Calculated properties

DFT-r2SCAN predicts that Ti3FeTe6 [R-3] has a volume per atom of 23.6 Å^3/atom.
DFT-r2SCAN predicts that orthorhombic In2W3O12 has an a-axis lattice constant of 13.42 angstrom, a unit-cell edge length b of 9.701 angstrom, a c-axis lattice parameter of 9.798 angstrom, a density of 5.066 g/cc and a nearest-neighbor distance averaged over all atoms of 1.812 angstrom. In the lab, In2W3O12 (Pbcn) shows a = 13.382, b = 9.614, c = 9.713 Å (diffraction, on the paper's own axes).
DFT-r2SCAN gives Y3RhAgPdGa3 [P-6] (uniaxial [11-20] strain of -1.5%) a volume per atom of 19.8 Å^3/atom.
DFT-PBEsol predicts that MnPtGa2 [P4/mmm] (remark: not the ground state) has a volume per atom of 13.7 Å^3/atom.
WC predicts that YPd [Cmcm] has a density of states N(E) averaged over approximately EF ± 0.2 eV of 0.691 states/eV per atom and a ⟨vF⟩ of 4.624 10⁵ m/s.
LAK gives Nb2Ni2GeSi [Pmc21] a density of states N(E) averaged over approximately EF ± 0.4 eV of 0.582 states/eV per atom.
rev-vdW-DF2 predicts that BTe [Fmm2] (shear strain of +1.12% between the [010] and [100] directions) (remark: doubtful) has an electron effective mass m* of 0.30 mₑ.
DFT-PBEsol gives CsSnH [P21/m] an isotropic aggregate VS of 1.160 km s⁻¹ and a Debye temperature from elastic constants of 121.0 K.